Simulation summary

Calculations on Au2Al3 (space group No. 164) (on the lattice of Pt2Al3) with DFT-PBEsol yield a density of states within about 0.2 eV of the Fermi level of 0.238 states/eV per atom, a Drude plasma energy (mean over directions) of 6.320 eV, a Drude plasma energy (in the basal plane) of 6.645 eV, a Drude plasma energy (along c) of 5.613 eV, a resistivity times mean free path, ρλ (mean over directions) of 13.14 10⁻¹⁶ Ω m² and a resistivity times mean free path, ρλ (in the basal plane) of 11.95 10⁻¹⁶ Ω m².
Calculations on V3Se2 (space group No. 139) with DFT (LDA) yield a density of states within about 0.2 eV of the Fermi level of 0.688 states/eV per atom.
With DFT-HSE06, we obtain for TaTiGe2 (space group P2/m) a density of states within about 0.2 eV of the Fermi level of 0.391 states/eV per atom and a mean Fermi velocity of 5.389 10⁵ m/s.
Experiment gives unstrained MgCeSn (Pnma) an ordered moment of 1.45 μB (for Ce, 2 K, neutron powder diffraction). With DFT-r2SCAN, we obtain for MgCeSn (space group No. 139) (+3% biaxial strain in the (100) plane, other dimensions held) a density of states within about 0.2 eV of the Fermi level of 0.422 states/eV per atom, a spin polarisation near the Fermi level of 33.79 %, a largest spin moment on one atom of 1.066 μB, an energy relative to the unstrained cell of 17.66 meV/atom and a mean in-plane stress, positive in tension of 3.152 GPa.
Calculations on nickel disilicide (NiSi2) (space group No. 58) with DFT-HSE06 yield a density of states within about 0.2 eV of the Fermi level of 0.227 states/eV per atom.
With HISS, we obtain for V5Mo (space group No. 164) (+2.4% biaxial strain in the (0001) plane) (remark: doubtful: it relaxed to a cell whose proportions differ from the given one's by over 8%) a density of states within about 0.2 eV of the Fermi level of 0.866 states/eV per atom, an energy relative to the unstrained cell of 7.493 meV/atom and a mean in-plane stress, positive in tension of 4.635 GPa.
With DFT (LDA), we obtain for In2CO (space group No. 115) a density of states within about 0.2 eV of the Fermi level of 0.098 states/eV per atom.
Calculations on tantalum tetrafluoride (TaF4) (space group No. 139) (-1% biaxial strain in the (001) plane) with DFT (LDA) yield a density of states within about 0.2 eV of the Fermi level of 0.531 states/eV per atom, an energy relative to the unstrained cell of 3.973 meV/atom and a mean in-plane stress, positive in tension of -4.409 GPa.
With DFT-r2SCAN, we obtain for SrRhGa (space group No. 129) (+0.75% biaxial strain in the (001) plane) a density of states within about 0.2 eV of the Fermi level of 0.219 states/eV per atom, an energy relative to the unstrained cell of 1.064 meV/atom and a mean in-plane stress, positive in tension of 0.923 GPa.
Calculations on CuAl5 (space group No. 189) with DFT-r2SCAN yield a density of states within about 0.2 eV of the Fermi level of 0.374 states/eV per atom, a Drude plasma energy (mean over directions) of 10.17 eV, a Drude plasma energy (in the basal plane) of 9.629 eV, a Drude plasma energy (along c) of 11.17 eV, a resistivity times mean free path, ρλ (mean over directions) of 6.477 10⁻¹⁶ Ω m² and a resistivity times mean free path, ρλ (in the basal plane) of 7.037 10⁻¹⁶ Ω m².
With DFT-HSE06, we obtain for Mo2RuNi (space group No. 47) a density of states within about 0.2 eV of the Fermi level of 0.522 states/eV per atom, a mean Fermi velocity of 5.852 10⁵ m/s and an energy relative to the P4/mmm structure of 63.28 meV/atom.
With DFT-r2SCAN, we obtain for WC-type tantalum arsenide a density of states within about 0.2 eV of the Fermi level of 0.140 states/eV per atom.